DFT results

According to PBE, tetragonal BaSrHfTiO6 (space group I-4) has a V/N of 13.5 Å³ per atom. At the PBEsol level, orthorhombic Pt10TlInAsP (space group Pmm2) shows a V/N of 16.0 Å³ per atom. At the MACE-MPA-0 (machine-learned potential) level, hexagonal TaP (space group P-6m2) shows a V/N of 15.4 Å³ per atom. At the PBE+D3(BJ) level, monoclinic In2AlGaS2Se2 (space group Pm) shows a V/N of 25.2 Å³ per atom. According to PET-OMat-S (machine-learned potential), KNa (space group Pm-3m) has a V/N of 54.1 Å³ per atom. At the MACE-MPA-0 (machine-learned potential) level, rhombohedral SnPbZrTiO6 (space group R3m) shows a V/N of 14.1 Å³ per atom. At the SevenNet-0 (machine-learned potential) level, Ga5Al3N3Sb5 (space group P3m1) (remark: doubtful: it relaxed to a cell whose proportions differ from the given one's by over 8%) shows a V/N of 21.9 Å³ per atom. At the SevenNet-0 (machine-learned potential) level, orthorhombic Hf3O8 (space group Cmmm) shows a V/N of 14.1 Å³ per atom. According to PBE, cubic perovskite CsCaF3 has a V/N of 19.3 Å³ per atom. At the MACE-MPA-0 (machine-learned potential) level, cubic Mo3Ru (space group Fm-3m) shows a V/N of 15.2 Å³ per atom. According to PBEsol, rhombohedral NaLiNb2O6 (space group R3) has a V/N of 11.3 Å³ per atom. According to PBEsol, Sc3GaB5Al3N12 (space group P31m) has a V/N of 9.4 Å³ per atom. At the PBE+D3(BJ) level, W2MoS3Se3 (space group Cm) shows a V/N of 18.6 Å³ per atom. At the MACE-MPA-0 (machine-learned potential) level, tetragonal Yb2SO (space group P4/mmm) shows a V/N of 18.0 Å³ per atom. According to PBEsol, trigonal TaNbN (space group P31m) has a V/N of 13.1 Å³ per atom. At the PET-OMat-S+D3(BJ) (machine-learned potential) level, triclinic YTaBr2Cl6 (space group P1) shows a V/N of 29.4 Å³ per atom. At the LDA level, monoclinic Nb2W3Mo2 (space group C2/m) shows a V/N of 15.6 Å³ per atom. At the SevenNet-0+D3(BJ) (machine-learned potential) level, rhombohedral BiSbTe3 (space group R3m) shows a V/N of 32.4 Å³ per atom. According to PBE, Be3Zn3S4Se2 (space group Cm) has a V/N of 18.3 Å³ per atom. At the PBEsol level, CoAgCuPd (space group P3m1) shows a V/N of 14.8 Å³ per atom. At the PET-OMAD-S (machine-learned potential) level, CuAu-type InGaP2 shows a V/N of 22.7 Å³ per atom. At the SevenNet-l3i5 (machine-learned potential) level, WMoN (space group I41md) shows a V/N of 12.2 Å³ per atom. According to PBEsol, rhombohedral ZrRuN2 (space group R-3m) has a V/N of 10.4 Å³ per atom. At the PBEsol level, orthorhombic MnCoAs (space group Pmm2) shows a V/N of 12.4 Å³ per atom. In the lab, IrBr3 (C2/m) shows a volume of 25.96 Å³/atom (diffraction). At the PBE+D3(BJ) level, monoclinic IrBr3 (space group C2/m) shows a V/N of 26.3 Å³ per atom. At the PET-MAD-S 1.6 (machine-learned potential) level, cubic Mg3ZnSe4 (space group P-43m) shows a V/N of 25.4 Å³ per atom. According to PBE, AuCuSn8 (space group C222) has a V/N of 25.4 Å³ per atom. According to PBE, orthorhombic Cs2SnBr3I3 (space group Fmm2) has a V/N of 44.5 Å³ per atom. At the WC level, cubic Sc3AlN4 (space group P-43m) shows a V/N of 13.3 Å³ per atom. According to PBEsol, monoclinic Hg5ZnSe3Te3 (space group Cm) has a V/N of 30.6 Å³ per atom. According to PBE, orthorhombic BaSnHf2O6 (space group Pmm2) has a V/N of 14.8 Å³ per atom. At the PET-MAD-S 1.6 (machine-learned potential) level, orthorhombic Hf2NbTi2C5 (space group Imm2) shows a V/N of 11.3 Å³ per atom.